Calculated properties

SevenNet-l3i5 (machine-learned potential) gives alpha-quartz silicon(IV) oxide (P3221, No. 154) a formation energy from the elements of -2.79 eV/atom. When it is measured, the formation enthalpy is -910.6 kJ/mol (298.15 K, CODATA key value).

HSE06@PBE gives Cd3HgZn2Se6 (Cm, No. 8) (in the Cd3HgZn2S6 lattice) a calculated minimum direct band gap of 1.461 eV.

DFT-PBEsol gives ScZnAlO4 (R3m, No. 160) (-1% equibiaxial strain in (0001)) a volume per atom of 10.7 Å3/atom.

DFT-PBE predicts that face-centered cubic nickel has a net magnetic moment μ of 0.69 Bohr magnetons per atom. In experiments on it, the saturation moment per atom is 0.606 μB (fcc, 0 K).

DFT-r2SCAN gives CaMg2Bi2 (P-3m1, No. 164) (under uniaxial strain of +3% in the [0001] direction) an a-axis length of 4.722 Å, a cell parameter along the c axis of 7.937 Å, a density of 5.490 g/cc, an average nearest-neighbor distance ⟨dNN⟩ of 2.999 Å, a shortest Ca nearest-neighbour distance of 3.351 Å and a longest Ca bond length in the first coordination shell of 3.351 Å. In experiments on unstrained CaMg2Bi2 (Al2CaSi2 type, P-3m1), a = 4.73, c = 7.68 Å (X-ray diffraction) and the density is 5.8 g/cm³ (direct density measurement).

PBE+D3(BJ) gives rock-salt LiBr (Fm-3m) (remark: without LO-TO splitting) an ω_max(Γ) of 187 cm⁻¹. In experiments on LiBr (Fm-3m), the highest zone-centre phonon is 170 cm⁻¹ (film, far-infrared transmission).

DFT-r2SCAN predicts that Hf5AlSiC3 (R3m, No. 160) (remark: doubtful: it includes the strain energy of another functional's geometry) has a formation energy from the elements of -0.93 eV/atom.

DFT (LDA) predicts that Ge4SSeTe2 (Pm, No. 6) (remark: doubtful: the gap is so narrow that the bands may be inverted) has an average electron effective mass of 0.31 m_e.

PW91 gives Sc2Ge2Te5 (P-3m1, No. 164) (remark: doubtful: it includes the strain energy of another functional's geometry) a formation energy from the elements of -0.70 eV/atom.

GLLB-SC predicts that rocksalt strontium monoselenide (biaxially strained by +3% in the (001) plane, cell otherwise fixed) has a harmonic average of the effective mass of holes over crystal directions of 0.551 m_e.

PET-OMat-S (machine-learned potential) predicts that Nb2CN (Imma, No. 74) has a volume per atom of 11.3 Å3/atom.

DFT (LDA) gives TiVO4 (I-4m2, No. 119) (relaxed from the Pmn2_1 phase) (remark: doubtful: it includes the strain energy of another functional's geometry) a relative total energy (P-421m phase taken as zero) of 26.75 meV per atom.

DFT-r2SCAN predicts that SrYNi2O5 (P4/mmm, No. 123) has a largest local spin magnetic moment μ_spin of 1.320 Bohr magnetons.

DFT-HSE06 gives GaSc3O6 (R3, No. 146) (+1% equibiaxial strain in (0001)) a calculated minimum direct band gap of 6.148 eV.

PBE+D3(BJ) predicts that GeSiCSn (P3m1) (+1.2% uniaxial strain along [0001]) has a density of states within about 0.2 eV of the Fermi energy of 0.062 states/eV per atom, a strain-induced change in total energy of 1.967 meV per atom and a σ (uniaxial, tension positive) of 2.650 GPa.

MACE-MPA-0 (machine-learned potential) gives CoCuIn (P3m1, No. 156) (-1% equibiaxial strain in (0001)) a volume per atom of 14.2 Å3/atom.

SevenNet-0 (machine-learned potential) predicts that KLiTa2O6 (R32) has a formation energy from the elements of -2.66 eV/atom.

DFT-r2SCAN predicts that SiC (P63/mmc) has a volume per atom of 8.3 Å3/atom. In the lab, SiC (R3m) shows a volume of 10.33 Å³/atom (diffraction).

DFT-r2SCAN predicts that W5Mo2N7 (P-6m2, No. 187) (under 6 GPa) has an a-axis length of 2.846 Å, a cell parameter along the c axis of 20.13 Å, a density of 14.22 g/cc, an average nearest-neighbor distance ⟨dNN⟩ of 2.163 Å, a shortest Mo nearest-neighbour distance of 2.223 Å and a longest Mo bond length in the first coordination shell of 2.232 Å.

DFT-PBEsol predicts that a free-standing 2D crystal of ScSbTe3 has an average nearest-neighbor distance ⟨dNN⟩ of 2.914 Å, a thickness d from the bottommost to the topmost atom of 7.062 Å, an a-axis length of 4.169 Å and an average Sc-site bond length (6 nearest neighbors) of 2.926 Å.

DFT-PBEsol gives Sc4InN5 (Immm) (+1.5% biaxial strain in the (100) plane) a volume per atom of 11.7 Å3/atom.

DFT-PBEsol gives Cd2Zn2S3Te (Pmmm, No. 47) (in the Cd2Sn2S3Te lattice) a density of states within about 0.2 eV of the Fermi energy of 0.220 states/eV per atom.

DFT-PBEsol gives Ge3SnO8 (C2/m, No. 12) a formation energy from the elements of -1.76 eV/atom.

PBE+D3(BJ) predicts that Janus SnSSe (-2.4% equibiaxial strain in (0001)) has a lattice strain perpendicular to the (0001) planes of 2.180 %.